At the optB88-vdW level, ZrIrZnIn (F-43m, #216) (+2% [110] uniaxial strain) shows a near-Fermi-level density of states (DOS, window half-width ≈ 0.2 eV) of 0.268 states/eV per atom, an average electron speed at the Fermi level of 2.598 10⁵ m/s, a strain energy per atom of 0.466 meV atom⁻¹ and a tension-positive uniaxial stress of 0.691 GPa.
According to GGA-PBEsol, Ti2CoIr3 (R-3m, #166) has a mean atomic volume of 14.5 Å³/atom.
According to r²SCAN-L, Pb2GeSn (P3m1, #156) (-2.4% (0001) biaxial strain) has a near-Fermi-level density of states (DOS, window half-width ≈ 0.2 eV) of 0.170 states/eV per atom.
According to HSE12s, Mn3HgTe4 (P1, #1) (-3% [010] uniaxial strain) has a computed energy gap of 1.90 eV.
At the HSE level, BaCu2O2 (I41/amd) (remark: without LO-TO splitting) shows an ω_max(Γ) of 608 cm-1.
At the r²SCAN level, MgIrRhAl (F-43m, #216) shows a near-Fermi-level density of states (DOS, window half-width ≈ 0.2 eV) of 0.242 states/eV per atom, an average electron speed at the Fermi level of 10.13 10⁵ m/s, a Drude plasma energy ħω_p averaged over directions of 6.803 eV and an orientationally averaged ρλ figure of merit of 10.67 10⁻¹⁶ Ω m².
At the r²SCAN level, Ta2Co (I4/mcm, #140) (-1% (001) biaxial strain) shows a strain component in the direction normal to (001) of 0.767 %.
According to LDA, TaRhPb (F-43m, #216) has a computed minimum direct energy gap of 1.494 eV.
According to r²SCAN, CuBC4N4 (P-43m, #215) (-4.5% [001] uniaxial strain) has a strain energy per atom of 1.248 meV atom⁻¹ and a tension-positive uniaxial stress of -0.539 GPa.
According to rMS-RPBEl, Ba2Co2Zn (R-3m, #166) has a net magnetic moment μ of 0.47 μB per atom.
At the r²SCAN+D4 level, RbH (P63/mmc, #194) shows an average high-frequency dielectric constant of 2.687, a static refractive index n(0) averaged over directions of 1.639 and a birefringence (n_e − n_o) of 0.015.
According to r²SCAN, NbO (Pm-3m, #221) (pressurized to 5 GPa) has a bulk resistivity at room temperature of 16.9 uOhm cm. As measured, NbO (NaCl type, Pm-3m) at ambient pressure has a resistivity of 13 μΩ cm (300 K).
At the r²SCAN level, AgFeI4 (I-4, #82) (remark: not the ground state) shows a net magnetic moment μ of 0.83 μB per atom.
At the r²SCAN level, ZnIn2TiO6 (R3) (-4.5% uniaxial strain along [0001]) shows a lattice constant a of 5.361 angstrom, a c-axis length of 13.56 angstrom, a mass density of 6.478 g/cm3, a nearest-neighbor distance averaged over all atoms of 1.974 angstrom, a smallest first-neighbour distance of zinc of 1.989 angstrom and a distance from zinc to the furthest atom in its first coordination sphere of 1.989 angstrom.
At the SevenNet-l3i5 (machine-learned potential) level, SrTiSi2O7 (Cmcm, #63) (-0.75% [001] uniaxial strain) shows a strain energy per atom of 0.524 meV atom⁻¹ and a tension-positive uniaxial stress of -1.738 GPa.
At the HSE level, Pd3CuAu2In6 (R-3, #148) shows a mean atomic volume of 20.9 Å³/atom.
At the SevenNet-l3i5 (machine-learned potential) level, Fe2P-type Pd2Ge (+3% biaxial (0001) strain at constant perpendicular cell length) (remark: without LO-TO splitting) shows an ω_max(Γ) of 177 cm-1.
According to optB86b-vdW, Heusler MnFe2Si ([110], [001] shear strain component = +1.2%) has a net magnetic moment μ of 0.75 μB per atom. Experimentally, unstrained MnFe2Si (L2_1, Fm-3m) has a saturation moment per atom of 0.583 μB.
According to revTPSS, Na2GeCl4 (Cmmm) (remark: doubtful) has a hole effective mass (harmonic mean over directions) of 2.139 m0.
At the GGA-PBEsol level, Au3Ag4 (Immm, #71) shows a bulk modulus K of 143 GPa.
According to PET-OMat-S (machine-learned potential), NiAu7 (Fm-3m) has an E_form of 0.05 eV per atom.
At the rVV10 level, BiSeI (Cmc21, #36) shows a mean atomic volume of 35.4 Å³/atom. When BiSeI (Pnma) is measured, the volume is 32.34 Å³/atom (293 K, diffraction).
At the r²SCAN level, W4CuGa (I422, #97) (remark: without LO-TO splitting) shows an ω_max(Γ) of 316 cm-1.
At the HSE level, TiIr (Pmma, #51) shows a near-Fermi-level density of states (DOS, window half-width ≈ 0.2 eV) of 0.416 states/eV per atom and an average electron speed at the Fermi level of 4.942 10⁵ m/s.